Calculations on a freestanding sheet of tungsten ditelluride (WTe2) with rSCAN (remark: without LO-TO splitting) yield a highest-frequency Γ mode without LO–TO splitting of 247 cm-1. Experiment gives Se (P3221) a volume of 27.10 Å³/atom (diffraction). With PET-OMat-S+D3(BJ) (machine-learned potential), we obtain for trigonal selenium (space group P3221) a volume of 25 A^3/atom. With DFT (LDA), we obtain for Al4TeSe2S (space group R3m) a m_e* of 0.38 m_0. With DFT-r2SCAN, we obtain for NbMoN2 (space group Imm2) (+1.5% biaxial strain in the (001) plane) a calculated energy band gap of 0.0 eV.